First-principles data

Measurements on Nb3Se5Cl7 (P21/m) find a volume of 24.81 Å³/atom (diffraction). r2SCAN+rVV10 predicts that Nb3Se5Cl7 (No. 11) has a mean atomic volume of 25 Å³ per atom. DFT (r2SCAN) gives LaYPdSe3 (No. 11) a mean atomic volume of 25 Å³ per atom. DFT (r2SCAN) predicts that Eu3Rh4Pb13 (No. 223) has a mean atomic volume of 26 Å³ per atom. DFT (r2SCAN) predicts that Sr2CoCuP2 (No. 187) has a mean atomic volume of 21 Å³ per atom. DFT (r2SCAN) gives Y12Ge5S28 (No. 1) a mean atomic volume of 22 Å³ per atom. r2SCAN+U predicts that Ba3Fe2WO9 (No. 186) has a mean atomic volume of 14 Å³ per atom. r2SCAN+rVV10 gives C8H8OS (No. 14) a mean atomic volume of 10 Å³ per atom. DFT (r2SCAN) gives YCo2Sn2 (P21/m) a mean atomic volume of 19 Å³ per atom. DFT (r2SCAN) predicts that Rb3AlH6 (No. 225) has a mean atomic volume of 17 Å³ per atom. DFT (r2SCAN) gives La6Fe2Zn (No. 71) a mean atomic volume of 29 Å³ per atom. r2SCAN+rVV10 predicts that RbBaInAs2 (No. 12) has a mean atomic volume of 35 Å³ per atom. DFT (r2SCAN) predicts that Ba2ScNbS6 (No. 166) has a mean atomic volume of 25 Å³ per atom. r2SCAN+rVV10 gives HgGeSe (No. 12) a mean atomic volume of 27 Å³ per atom. DFT (r2SCAN) predicts that SrPt2Al (No. 62) has a mean atomic volume of 21 Å³ per atom. r2SCAN+U gives Na3NiIn2O6 (No. 12) a mean atomic volume of 12 Å³ per atom. In the lab, GdMg (Pm-3m) shows a volume of 27.96 Å³/atom (diffraction). DFT (r2SCAN) predicts that GdMg (No. 123) has a mean atomic volume of 28 Å³ per atom.